DFT results

CsRbO in No. 216 by HSE06 → volume per atom 28.4 Å³/atom
Ba2Cu3O4Br2 in I4/mmm by PBE → volume per atom 21.4 Å³/atom; vs experimental value: volume 20.31 Å³/atom (diffraction)
NaCu3Te2 in No. 166 by HSE06+D3 → volume per atom 19.2 Å³/atom
CsHgBr in No. 194 by r2SCAN → volume per atom 40.7 Å³/atom
Na3GdO3 in No. 221 by HSE06 → volume per atom 14.8 Å³/atom
CsKBe2O3 in Fmm2 by r2SCAN → volume per atom 16.3 Å³/atom
Li2B2O3F2 in No. 82 by r2SCAN → volume per atom 8.2 Å³/atom
InAlSi2O6 in No. 4 by r2SCAN → volume per atom 16.0 Å³/atom
Gd8O5N4H2 in No. 160 by r2SCAN → volume per atom 14.3 Å³/atom
CrVO3 in No. 14 by r2SCAN+U → volume per atom 9.9 Å³/atom
Sc2CdGa in No. 225 by r2SCAN → volume per atom 20.2 Å³/atom
TlSrHfF7 in No. 63 by r2SCAN → volume per atom 17.8 Å³/atom
BaAc2Si2O8 in No. 148 by r2SCAN → volume per atom 14.0 Å³/atom
NaBO2 in No. 14 by HSE06 → volume per atom 13.2 Å³/atom; vs experimental value: NaBO2 (R-3c): volume 11.08 Å³/atom (diffraction)
CsCaP in No. 129 by PBE → volume per atom 35.3 Å³/atom
KTl2GaF6 in No. 225 by HSE06 → volume per atom 17.6 Å³/atom
Cr2MnB3 in Cmcm by PBE → volume per atom 8.3 Å³/atom
RbTlSe2 in No. 140 by HSEsol → volume per atom 30.3 Å³/atom
ZnMn2O4F2 in No. 136 by PBE → volume per atom 10.3 Å³/atom
NiCoO(PO4) in No. 15 by r2SCAN+U → volume per atom 10.6 Å³/atom
BiSiSe3 in R-3 by r2SCAN+rVV10 → volume per atom 27.4 Å³/atom
CePtGe in No. 62 by r2SCAN → volume per atom 20.8 Å³/atom
Na2Cd2O3 in F-43m by r2SCAN+U → volume per atom 15.3 Å³/atom
Ho2Th2SiSe3 in No. 123 by r2SCAN → volume per atom 25.2 Å³/atom
Li2MgS2 in No. 164 by r2SCANh → volume per atom 16.0 Å³/atom
LaNiGa2 in No. 63 by r2SCAN+rVV10 → volume per atom 19.5 Å³/atom
La4PtSi2 in I-42d by r2SCAN → volume per atom 28.5 Å³/atom
GdO(OH) in P-421m by r2SCAN → volume per atom 11.0 Å³/atom
TlBiF4 in P21 by r2SCAN → volume per atom 16.2 Å³/atom
Cu3Au-type Ni3Sn by PBE → volume per atom 13.0 Å³/atom; vs experimental value: volume 13.03 Å³/atom (diffraction)
RbAg3Cd(CN)6 in No. 149 by r2SCAN → volume per atom 21.0 Å³/atom
Tl2CuF4 in No. 64 by r2SCAN+rVV10 → volume per atom 16.4 Å³/atom